Simulation summary

Crystal  Symmetry  Functional  Bulk modulus [GPa]  measured
ordered Mg₀.₂Hg₀.₈Se  I-4m2  PET-MAD-S 1.6+D3(BJ) (machine-learned potential)  48  -
L12 ZnPt3  Pm-3m  PET-OMat-S (machine-learned potential)  193  -
MoIr₂Rh₄Ga  P4/mmm  HSE06  300  -
Ba₄PtP  C2/c  PBEsol  15  -
Sr₂Au₃Ga  Pmm2  r2SCAN  55  -
Sc2SiO5  I41/amd  r2SCAN  177  -
HgSb₂S₂Cl₂  C2/m  PBEsol  18  -
Zr6CN4O  C2  PBEsol  248  -
Au₃SnBiSb  Cmcm  PBEsol  88  -
ordered Mg₀.₅Zn₁.₅GaPN₄  P1  PET-OMAD-S+D3(BJ) (machine-learned potential)  187  -
BaYPt₂  P4/mmm  PET-OMAD-S (machine-learned potential)  75  -
TiV2Mn  Immm  PBEsol  196  -
MgIn2S2Te2  C2  HSE06  28  -
ordered Ba₀.₅Sr₀.₅Al₂O₄  P1  SevenNet-0+D3(BJ) (machine-learned potential)  77  -
La5As2P2Sb  C2/m  MACE-MPA-0 (machine-learned potential)  60  -
InAlS₃  C2/m  MACE-MPA-0+D3(BJ) (machine-learned potential)  37  -
Y₂GaGe₂  C2/m  r2SCAN  80  -
cubic diamond (carbon)  -  PBEsol  452  bulk modulus 442 GPa (diamond, ultrasonic measurement)
NiCuSn₆  R-3  SevenNet-0 (machine-learned potential)  58  -
YNiAl5  P4/mmm  HSE06  96  -
CoNiCu₃  Cm  PBEsol  194  -
SrCaNi₃  P3m1  PET-OMat-S (machine-learned potential)  38  -
WMo₄Al  P-1  SevenNet-l3i5 (machine-learned potential)  233  -
RuNi₃Cu₂  P3m1  PBEsol  220  -